Simulation summary

MgTa2S4 (Imm2) / DFT (r2SCAN) / atomic volume: 18.3 A^3/atom
MgCu2-type HfMo2 / DFT (r2SCAN) / atomic volume: 17.9 A^3/atom; vs observed: volume = 17.93 Å³/atom (diffraction)
ThSe2Cl2 (C2/m) / r2SCAN+rVV10 / atomic volume: 29.4 A^3/atom
La4N2Te2Se (C2/m) / r2SCAN+rVV10 / atomic volume: 27.3 A^3/atom
C16H14O4 (Cc) / r2SCAN+rVV10 / atomic volume: 8.9 A^3/atom
Fe6Pd12N (R-3m) / DFT (r2SCAN) / atomic volume: 13.8 A^3/atom
ThBrCl3 (Cmcm) / r2SCAN+rVV10 / atomic volume: 32.9 A^3/atom
Mn2PdPt3 (Pmc2_1) / DFT (r2SCAN) / atomic volume: 14.9 A^3/atom
BaSrCuGeSi2 (Fmmm) / DFT (r2SCAN) / atomic volume: 24.4 A^3/atom
LaSc3Co (Pm-3m) / DFT (r2SCAN) / atomic volume: 24.6 A^3/atom
HfNiRhAu (Pmmm) / DFT (r2SCAN) / atomic volume: 15.1 A^3/atom
Y2Ir2Al3 (C2/m) / DFT (r2SCAN) / atomic volume: 19.1 A^3/atom
Y3RhPt2ZnIn2 (Amm2) / DFT (r2SCAN) / atomic volume: 20.8 A^3/atom
Sc5Co2Ni (I4/mcm) / DFT (r2SCAN) / atomic volume: 18.2 A^3/atom
AgPuTeSe (C2/m) / r2SCAN+rVV10 / atomic volume: 27.5 A^3/atom
SnVS2 (R-3m) / DFT (r2SCAN) / atomic volume: 20.6 A^3/atom